DFT results

r²SCAN run on Mn3Bi2Sb in P6_3/mmc, No. 194 finished: bulk modulus = 49 GPa
DD-RSH-CAM with spin-orbit coupling run on Cd4InGaAs2S4 in Cm, No. 8 finished: calculated smallest vertical gap relative to the band gap E_g, both from DD-RSH-CAM = 0.00 eV
r²SCAN run on Ca3Mg6SnGeSi3(11-20) surface in P6_3, No. 173 finished: VBM depth below vacuum = 2.59 eV
r²SCAN run on CsHgAlSe3 in C2/c, No. 15, temperature: 300 finished: lattice thermal conductivity along the most conductive direction at 300 K (BTE, r2SCAN) = 0.60 W/(m K), average lattice thermal conductivity κ_L at 300 K without isotope scattering (Boltzmann transport equation, r2SCAN) = 0.41 W/(m K), r2SCAN BTE 4ph share of heat-carrying phonon scattering at T = 300 K = 19.0 %, phonon mean-free-path at a normalised accumulated thermal conductivity of 0.5 at 300 K (Peierls–Boltzmann equation, r²SCAN) = 7.2 nm, lattice contribution to the thermal conductivity along a at 300 K (Boltzmann transport, r2SCAN functional) = 0.48 W/(m K), r2SCAN lattice thermal conductivity κ_L in the b direction at 300 K from the phonon Boltzmann equation = 0.30 W/(m K)
r2SCAN+U run on vanadium(III) oxyfluoride in Pnma, No. 62 finished: largest local moment = 1.53 Bohr magnetons, saturation magnetization = 0.64 T, energy gain of the FM state over the most stable alternative spin configuration = 4 meV per magnetic atom
DD-r2SCANH with spin-orbit coupling run on LaCuO2 in P63/mmc finished: E_g^dir − E_g (DD-r2SCANH) = 0.09 eV
HSE06 run on lithium indium ditelluride in Pna2_1, No. 33 finished: calculated smallest direct band-gap energy E_g,dir = 2.35 eV [experimental value: LiInTe2 (chalcopyrite, I-42d): band gap 1.46 eV]
HSE06 run on BSO4F in P3, No. 143 finished: calculated smallest direct band-gap energy E_g,dir = 9.05 eV
r2SCAN+DMFT at 600 K with no U on the anions, paramagnetic, at long wavelengths run on Ni13VO16 in P4/mmm, No. 123, double counting: following, bands: r2scan, kelvin: 600, wavelength: 633 finished: long-wavelength refractive index from DMFT = 2.54
crystal optics for second-harmonic generation (r2SCAN+rVV10's bands, shifted to HSE06's gap) run on LiNbO2 in R3m, wavelength: 1550 finished: Poynting-vector walk-off ρ (optimal PM direction, λ = 1550 nm) = 21.5 °, 1550 nm birefringence = 1.216, shortest phase-matching SHG output wavelength = 526 nm
r2SCAN+rVV10 run on Rb2AlOHF5 in P2 finished: bulk modulus = 36 GPa
r2SCAN, at 300 K with vibrations run on CsB2C12 in P6/m, No. 175 finished: r2SCAN volume at 300 K including vibrational effects = 16.24 Å3/atom
HSE06, on the structure from r2SCAN+U, of the electrons alone, at long wavelengths run on perovskite sodium trifluoromanganate finished: birefringence = 0.002, optical index n = 1.453 [experimental value: refractive index 1.425 (powder, at 589 nm, grain immersion in white light)]
r²SCAN run on BaPbS3(112) surface in Pnma, No. 62 finished: surface energy σ = 0.09 J m-2
Boltzmann equation in PET-MAD, on a structure that the potential relaxed and DFT didn't run on lutetium orthoarsenate in I4_1/amd, No. 141, temperature: 300 finished: ratio of coherences' conductivity κ_C to total lattice thermal conductivity at 300 K (Boltzmann equation, machine-learned force field) = 2.91 %, τ_4ph⁻¹/τ_tot⁻¹ for heat-carrying phonons at T = 300 K (machine-learned potential, Boltzmann equation) = 4.2 %, phonon MFP at 50% of cumulative κ_L at 300 K from the Boltzmann transport equation with an MLIP = 48.0 nm, lattice thermal conductivity along the a axis at 300 K from the Boltzmann transport equation with a machine learning interatomic potential = 8.21 W/(m K), κ_ph,b (300 K, MLIP + BTE) = 8.21 W/(m K), κ_ph ∥ c (300 K, BTE, ML potential) = 12.28 W/(m K)
Boltzmann equation in r2SCAN+rVV10 run on FeTaTe3 in P2_1/m, No. 11 finished: relative coherence contribution to the lattice thermal conductivity at 300 K (BTE, r2SCAN) = 1.09 %, mode-averaged phonon linewidth normalized by frequency at 300 K in r2SCAN with van der Waals corrections = 1.1 %
r²SCAN run on Fe2Ga3N5 in Cmc2_1, No. 36 finished: ρ = 5.69 g/cm^3, energy relative to competing phases = 65 meV atom⁻¹, atomisation energy per atom = 4.57 eV per atom
r2SCAN+rVV10 run on Mo2IrB3 in Cmcm, No. 63 finished: bulk modulus = 328 GPa
r2SCAN+U run on CrPO4 in Cmmm finished: cell volume per atom = 8.6 Å3/atom [experimental value: CrPO4 (Imma): volume 11.74 Å³/atom (diffraction)]
r2SCAN+rVV10 run on Mg4Pd3CuGeSb3 in R3m finished: net spin moment = 0.00 μ_B/atom
r²SCAN run on Ca4GeSi3N8 in P-4, No. 81 finished: net spin moment = 0.00 μ_B/atom
r2SCAN+D4 run on Ti2Te in P4/nmm, No. 129 finished: ρ = 5.71 g/cm^3, energy relative to competing phases = 67 meV atom⁻¹, density of states at the Fermi level = 0.42 per eV per atom
r2SCAN+rVV10 run on In4P2Te3(110) surface in Imm2, No. 44 finished: surface energy σ = 0.54 J m-2
r²SCAN run on AgZn2Al in R-3m, No. 166 finished: net spin moment = 0.00 μ_B/atom
HSE06 run on CsAl3GeSb2 in P4_2/mmc, No. 131 finished: calculated band-gap energy = 0.35 eV
r²SCAN run on NbC7 in P-43m, No. 215 finished: ρ = 4.65 g/cm^3, energy relative to competing phases = 1548 meV atom⁻¹, atomisation energy per atom = 6.08 eV per atom, density of states at the Fermi level = 0.27 per eV per atom
r²SCAN run on ZnAl2SiN4 in Pmn2_1, No. 31, temperature: 300, grain: 20 finished: lattice thermal conductivity along the most conductive direction at 300 K (BTE, r2SCAN) = 74.45 W/(m K), average lattice thermal conductivity κ_L at 300 K without isotope scattering (Boltzmann transport equation, r2SCAN) = 70.69 W/(m K), r2SCAN BTE 4ph share of heat-carrying phonon scattering at T = 300 K = 2.5 %, phonon mean-free-path at a normalised accumulated thermal conductivity of 0.5 at 300 K (Peierls–Boltzmann equation, r²SCAN) = 595.4 nm, lattice contribution to the thermal conductivity along a at 300 K (Boltzmann transport, r2SCAN functional) = 69.94 W/(m K), r2SCAN lattice thermal conductivity κ_L in the b direction at 300 K from the phonon Boltzmann equation = 60.29 W/(m K)
r²SCAN run on Ca2ScTaO6(101) surface in P2_1/m, No. 11 finished: surface energy σ = 1.34 J m-2
r2SCAN, from the Fermi surface run on γ-molybdenum monocarbide finished: average plasma frequency ω_p = 4.23 eV
r²SCAN run on Li2MgGa4 in P6_3/mmc, No. 194 finished: modulus of rigidity (G) = 30 GPa, Young modulus = 76 GPa
r²SCAN run on Sr4TiTa3O12 in P4/mmm, No. 123 finished: bulk modulus = 185 GPa
r²SCAN run on YBiO2Se(010) surface in Cmcm, No. 63 finished: surface energy σ = 0.81 J m-2